Simulation summary

* Nb6IrAl (#200): PET-OMat-S (machine-learned potential) frequency of the lowest Γ-point optical mode (negative values denote imaginary frequencies) 116.1 cm-1
* Ti3Pt3Pb2Si (#156): r2SCAN E_form -0.7 eV/atom
* Rb4ZnSb2 (#166): r2SCAN CBM effective mass 0.26 m₀
* Sr2PtCuAs2 (#187): r2SCAN c-axis resistivity due to electron-phonon scattering at 300 K 1972 μΩ-cm, electron-phonon coupling constant λ 0.500
* CsRb2AuC4N4 (Cc): PBEsol (remark: doubtful: the cell isn't fully relaxed) one-third of the trace of the high-frequency dielectric tensor 2.687, orientationally averaged refractive index in the long-wavelength limit 1.639
* LaPt2Sn2 (#139): MACE-MPA-0 (machine-learned potential) bulk modulus B 89 GPa
* Mg4ZnO5 (I4/m): PBEsol isotropic shear modulus μ (Hill approximation) 111.8 GPa, modulus of elasticity (Hill average) 273.0 GPa, Hill-averaged Poisson ratio 0.221, vL (polycrystal) 8.545 km/s, polycrystalline shear wave velocity 5.114 km/s
* Ta5V (P4/mmm), +3% uniaxial strain along [110], other dimensions held: r2SCAN (remark: without LO-TO splitting) highest-frequency Γ mode without LO–TO splitting 205 cm-1
* CsRbLi4Br6 (C2/m): PBEsol+D3(BJ) CBM effective mass 0.34 m₀
* ilmenite MgTiO3, uniaxial strain ε = -3.6% along [1-100]: HSE06 cell volume per atom 10 Å³ per atom [experimental value: unstrained MgTiO3 (R-3): volume 10.25 Å³/atom (diffraction)]
* Cs2SrMnBr6 (Fm-3m): r2SCAN+rVV10 cell volume per atom 35 Å³ per atom
* ordered Si0.5Sn0.375Ge0.125 (#1): HSEsol ω_max(Γ) of the simulation cell 495.3 cm-1, enthalpy of mixing ΔH_mix from the C2/c end members SiGe and SiSn 14.86 meV per atom
* Zr3S5Te (P3m1), -1.5% uniaxial strain along [11-20]: rVV10 (remark: without LO-TO splitting) highest-frequency Γ mode without LO–TO splitting 328 cm-1
* Rh3CuTi4 (#123): PBEsol E_form -0.6 eV/atom
* HfNbC2 (R3m): PBEsol Debye temperature from elastic wave velocities 527.1 K
* ordered Si0.5Sn0.5 (#15): HSE06 computed band gap 0.7 eV
* Rh2CuV (#225), keeping the Rh2CuPb lattice: vdW-DF-cx mean magnitude of the group velocity on the Fermi surface 2.167 10⁵ m/s
* AlB3P2As2 (#156), biaxial ε∥ = +1%, (0001) plane: PET-OMat-S (machine-learned potential) energy relative to the unstrained structure 1.840 meV per atom, direction-averaged in-plane stress σip (positive for tension) 2.038 GPa
* Ta2VSi6 (C222): r2SCAN E_form -0.4 eV/atom
* ordered V5In0.5Ga0.5 (#12), biaxial ε∥ = -2%, (100) plane: PBEsol frequency of the lowest Γ-point optical mode (negative values denote imaginary frequencies) 88.28 cm-1
* ordered CsNa0.5Li0.5Te0.75Se0.25 (#42): HSE06 computed band gap 2.9 eV
* Mg2NbCu3 (#123): PBEsol cell volume per atom 15 Å³ per atom
* A15 Mo3Si (Pm-3n): PBEsol+DMFT largest persistent d-electron local moment in the paramagnet 0.045 μ_B, maximum instantaneous local moment of a d shell 1.736 μ_B, QP mass enhancement 1.089
* LaCu2AsP (#107): SevenNet-0 (machine-learned potential) (remark: doubtful: it relaxed to a cell whose proportions differ from the given one's by over 8%) C44 16.49 GPa, Hill-averaged Poisson ratio 0.397, vL (polycrystal) 4.055 km/s, polycrystalline shear wave velocity 1.673 km/s, Debye temperature from elastic wave velocities 216.3 K
* ZrTi2AgN (P4/mmm): PET-OMAD-S (machine-learned potential) bulk modulus B 159 GPa
* ScTiNbAu (#99): r2SCAN+SOC density of electronic states g(E) within roughly 0.2 eV on either side of the Fermi level 1.119 states/eV per atom
* Ca2ZnTe2S (#71): SevenNet-0 (machine-learned potential) frequency of the lowest Γ-point optical mode (negative values denote imaginary frequencies) -123.7 cm-1
* Cu2Ga2Se3S (C2), at 4 GPa: HISS cell volume per atom 20 Å³ per atom
* KAgZn3O4 (#8), +2.4% (010) biaxial strain, out-of-plane dimension fixed: r2SCAN+SOC computed band gap 0.6 eV
* MnFe7N2 (I4/mmm): r2SCAN (remark: not the ground state) magnetization M 2.3 μB/atom
* AuRhS2 (#166): r2SCAN cell volume per atom 19 Å³ per atom
* Zr2AgAl (P4/mmm): PBEsol Debye temperature from elastic wave velocities 334.9 K